Calculated properties

crystal, symmetry, theory, volume [Å³ per atom], measured
chalcopyrite lithium indium diselenide, I-42d, r²SCAN+rVV10, 26, -
Mg3WN4, Pmn21, r²SCAN+rVV10, 13, -
SmScSi, I4/mmm, r2SCAN meta-GGA, 24, volume = 23.48 Å³/atom (diffraction)
Zr8In4CN3, P-3m1, r2SCAN meta-GGA, 18, -
Gd4Ni3Bi8, P-42m, r2SCAN meta-GGA, 26, -
Tl5Re6Se8Cl7, R3c, r²SCAN+rVV10, 25, -
FeNbSe3, P21/m, r²SCAN+rVV10, 22, -
AgZn2BO4, Pmn21, r²SCAN+rVV10, 10, -
stannite Cu2CdSiTe4, -, r²SCAN+rVV10, 28, -
CeHf2N4, Pnma, r²SCAN+rVV10, 13, -
magnesium indium sulfide, P4122, r²SCAN+rVV10, 22, MgIn2S4 (Fd-3m): volume = 21.80 Å³/atom (diffraction)
ZnAl4, R-3m, r2SCAN meta-GGA, 16, -
Au2Bi3, P63/mmc, r2SCAN meta-GGA, 27, -
CsCdAuS2, Cmme, r²SCAN+rVV10, 28, volume = 27.93 Å³/atom (diffraction)
Ba5Re3O15I, P63cm, r²SCAN+rVV10, 17, -
Ta5Mo3, Im-3m, r2SCAN meta-GGA, 17, -